According to PBEsol, Co4FePt3 [I4/mmm] (+2% biaxial strain in the (001) plane) has a total density of states (TDOS) at E_F of 1.148 states/eV per atom, a highest spin moment of any atom of 2.911 Bohr magnetons and a direction-averaged in-plane stress σ_ip (positive for tension) of 5.586 GPa.

At the PBE+D3 level, ordered GaP₀.₇₅As₀.₂₅ [P4̄m2] shows a V/N of 21.5 A^3/atom.

At the TPSS level, B2 MgAg [Pm-3m] shows a V/N of 18.2 A^3/atom. In experiments on it, the volume is 18.16 Å³/atom (diffraction).

At the PBE level, Li₅SbO₅ [C2/m] shows a V/N of 10.0 A^3/atom. When it is measured, the volume is 9.64 Å³/atom (diffraction).

According to PBE0@PBE, 4H-ZnS (started as P63mc (form 2)) has a theoretical VBM–CBM gap of 4.21 eV. In experiments on ZnS (P63mc), the band gap is 3.85 eV (4H).

At the r2SCAN level, FePtNi6 [P4/mmm] shows a magnetic moment of 0.96 μB/atom.

According to PBE+U, Co₂GaO₃F [Pnma] has a V/N of 11.9 A^3/atom.

At the PBEsol level, LaPb₂TaO₆ [C2/m] (+1.5% biaxial strain in the (001) plane) shows a V/N of 15.4 A^3/atom.

According to r2SCAN, GeSi₂O₆ [C2] (-0.75% uniaxial strain along [001]) (remark: doubtful) has a harmonic average of the effective mass of holes over crystal directions of 3.402 m₀.

At the WC level, Ta₂AuPd [Pmmm] shows a formation enthalpy of -0.19 eV/atom.

According to PBE+D3(BJ), SnZnO2 [Pm] (remark: doubtful: the gap is so narrow that the bands may be inverted) has a harmonic average of the effective mass of holes over crystal directions of 1.701 m₀.

According to PBEsol, ordered AgTa₀.₅Nb₀.₅O₃ [R3̄] has a harmonic average of the effective mass of holes over crystal directions of 1.684 m₀.

According to r2SCAN, HfGeSiO6 [P2] has a V/N of 17.9 A^3/atom.

At the PBE level, beta-Sn₃N₄ shows an energy difference ΔE with respect to the I4̄3d phase of -23.22 meV per atom.

At the SevenNet-l3i5 (machine-learned potential) level, LiBiO2 [R-3m] shows a Voigt–Reuss–Hill shear modulus of 17.58 GPa, an E_Hill of 48.90 GPa, an elastic stiffness c11 of 147.5 GPa, an elastic stiffness c12 of 75.69 GPa, an elastic stiffness c13 of 37.81 GPa and an elastic stiffness c33 of 101.5 GPa.

At the LDA level, Mg3Zn2O5 [R-3m] (at 4 GPa) shows a V/N of 9.1 A^3/atom.